DFT results

crystal  symmetry  case  functional  remark  average volume per atom [Å³ per atom]  experiment
intermetallic ZrTi$_{2}$W  P4/mmm, No. 123  -  MS1  -  18  -
Mg$_{3}$Hg$_{3}$Se$_{5}$Te  P3m1, No. 156  -  PBEsol  -  28  -
ordered SnS$_{0.4}$Se$_{0.2}$Te$_{0.4}$  R$\bar{3}$m, No. 166  (0001)-plane biaxial strain: +0.8%  r2SCAN  -  28  -
C$_{3}$Si$_{2}$  Imma, No. 74  -  AM05  -  10  -
intermetallic V$_{15}$Ta  Cmmm, No. 65  -  r2SCAN  -  14  -
intermetallic Ca$_{3}$LaRh$_{4}$Sn$_{8}$  Cm, No. 8  at 3 GPa  r2SCAN  -  22  -
Ga$_{5}$AlN$_{3}$As$_{3}$  P3m1, No. 156  (0001)-plane biaxial strain: +2.4%  PBEsol  -  17  -
Ga4NAs2Bi  R3m  -  PBEsol  -  22  -
ordered TiNiSi$_{0.5}$Ge$_{0.5}$  P2$_{1}$/m, No. 11  at 8 GPa  PET-OMat-S (machine-learned potential)  -  13  -
intermetallic TaIr$_{3}$Al$_{2}$  P4/mmm, No. 123  at 5 GPa  LDA  -  14  -
Pb$_{3}$Nb$_{2}$O$_{8}$ (lead niobium oxide)  R$\bar{3}$m, No. 166  -  MS2  -  16  -
PbGe$_{7}$SeTe$_{7}$  Cm, No. 8  -1.5% strain applied along the [100] axis  SevenNet-0 (machine-learned potential)  -  29  -
PtAuO$_{2}$ (platinum gold oxide)  P2/m, No. 10  -3% strain applied along the [001] axis  PBEsol  -  14  -
nitrogen dioxide (NO$_{2}$)  P$\bar{1}$, No. 2  at 4.5 GPa  PET-OMat-S+D3(BJ) (machine-learned potential)  -  11  NO2 (P21/c) at ambient pressure: volume 13.54 Å³/atom (228 K, diffraction)
W5CoRu5Pt  Imm2  -  HSE06  -  14  -
intermetallic MgNi$_{2}$Ga  P4/mmm, No. 123  -  MACE-MPA-0 (machine-learned potential)  -  13  -
In$_{4}$N$_{3}$P  Cm, No. 8  -  r2SCAN  -  18  -
C10H8BCl2N2  P-1  at 1 GPa  r²SCAN+D3(BJ)  doubtful: the cell isn't fully relaxed  10  C10H8BCl2N2 (P-1) at ambient pressure: volume 11.18 Å³/atom (100 K, diffraction)
Pb$_{3}$CdS$_{4}$ (lead cadmium sulfide)  Pmn2$_{1}$, No. 31  -  PET-MAD-S 1.6 (machine-learned potential)  -  25  -
TaCo2Al5  I4/mmm  at 6 GPa  EAM (force field)  doubtful: it relaxed to a cell whose proportions differ from the given one's by over 8%  14  -
Ti$_{3}$S$_{4}$Se$_{2}$  P3m1, No. 156  -  r²SCAN+D3(BJ)  -  21  -
intermetallic Au$_{2}$Sn$_{3}$Pb  Pn$\bar{3}$m, No. 224  -  GAM  -  29  -
Li$_{8}$TiSnO$_{8}$ (lithium titanium tin oxide)  Amm2, No. 38  -  MACE-MPA-0 (machine-learned potential)  -  11  -
Al$_{4}$SiO$_{8}$  C2/m, No. 12  (001)-plane biaxial strain: -3.6%  r2SCAN  -  9  -
HfZr$_{6}$N$_{7}$ (hafnium zirconium nitride)  R$\bar{3}$m, No. 166  at 3 GPa  PET-OMat-S (machine-learned potential)  -  12  -
Zr$_{2}$SnS$_{6}$ (zirconium tin sulfide)  P$\bar{3}$m1, No. 164  (0001)-plane biaxial strain: -1.2%  r²SCAN+D3(BJ)  -  22  -
NbTaInC (niobium tantalum indium carbide)  P$\bar{3}$m1, No. 164  -  r²SCAN+SOC  -  16  -
MgTiFe4  F-43m  -0.5% uniaxial strain along [111]  EAM (force field)  -  14  -
Sr$_{4}$Sb$_{2}$O  I4mm, No. 107  -  SevenNet-l3i5 (machine-learned potential)  -  31  -
LaGa2  P6/mmm  -  PET-OMat-S (machine-learned potential)  -  24  volume 23.79 Å³/atom (diffraction)
SrAg$_{2}$GeS$_{4}$  Pmn2$_{1}$, No. 31  (100)-plane biaxial strain: -1.5%  r2SCAN  -  24  -
CuSbAs$_{2}$  I$\bar{4}$2d, No. 122  (001)-plane biaxial strain: -1.5%  SevenNet-0 (machine-learned potential)  doubtful: it relaxed to a cell whose proportions differ from the given one's by over 8%  25  -